crystal	symmetry	system	measured	theory	remark	highest zone-center phonon [cm⁻¹]
WMo	Cmme	at 12 GPa	-	PET-OMat-S (machine-learned potential)	without LO-TO splitting	269
BiSe4V	Cmcm	-	-	PET-OMat-S (machine-learned potential)	without LO-TO splitting	374
La2O2Se (lanthanum oxyselenide)	P-3m1	+1% isotropic strain within the (10-10) plane	-	PBEsol	without LO-TO splitting	379
CdMgS4Zn2	P3m1	+0.5% isotropic strain within the (0001) plane	-	PBEsol	without LO-TO splitting	377
Al8Ti3W	Amm2	-	-	SevenNet-0 (machine-learned potential)	without LO-TO splitting	285
Ba3P	P63/mcm	2 GPa	-	r2SCAN	without LO-TO splitting	266
AlEuGe	P-6m2	-	-	PBEsol	without LO-TO splitting	368
GaInSe2	R3m	-	-	PBE+D3(BJ)	without LO-TO splitting	263
In2CH2	I-4m2	-	-	PBEsol	without LO-TO splitting	1329
rutile SnO2	P42/mnm	+2.4% biaxial strain in the (110) plane, other dimensions held	unstrained SnO2 (P42/mnm): highest zone-centre phonon = 781 cm⁻¹ (Raman)	rigid-ion Morse (force field)	without LO-TO splitting	805
Ce2LaO3	P-3m1	-	-	PBEsol	without LO-TO splitting	386
SiGe	Pmm2	+2.4% biaxial strain in the (001) plane	Si0.5Ge0.5 (diamond-type random alloy, Fd-3m): highest zone-centre phonon = 490 cm⁻¹ (film, 300 K, Raman scattering)	PET-OMat-S (machine-learned potential)	without LO-TO splitting	442
In3AlP2Sb2	Amm2	-	-	PET-MAD-S 1.6 (machine-learned potential)	without LO-TO splitting	352
B2 ruthenium monoaluminide	-	ε_[001] = +1.6%, uniaxial	-	revPBE	without LO-TO splitting	304
MgSn3O4	Cm	-1.2% uniaxial strain along [001]	-	PBE+D3(BJ)	without LO-TO splitting	566
AsB2In2Sb3	Pmm2	-	-	PET-OMat-S (machine-learned potential)	doubtful: it relaxed to a cell whose proportions differ from the given one's by over 8%; without LO-TO splitting	486
δ-titanium(III) nitride	-	-	-	LDA	without LO-TO splitting	552
wurtzite mercury(II) telluride	-	-	HgTe (zinc blende, F-43m): highest zone-centre phonon = 116 cm⁻¹ (film, 1.5 K, resonant Raman scattering)	PBEsol	without LO-TO splitting	136
H6SnZn	Imma	-	-	PET-OMat-S (machine-learned potential)	without LO-TO splitting	1581
GaIn2P3	Imm2	under uniaxial strain of -2.4% in the [001] direction, other dimensions fixed	-	PBEsol	without LO-TO splitting	372
Mg2ZrSiO6	R3	-	-	PBE	without LO-TO splitting	690
AlCu	P-6m2	-	-	PET-OMat-S (machine-learned potential)	without LO-TO splitting	305
Li5OP	F-43m	-	-	PBEsol	without LO-TO splitting	889
HfSSe	C2/m	strained +0.75% in shear between [010] and [001]	-	PBE+D3(BJ)	without LO-TO splitting	309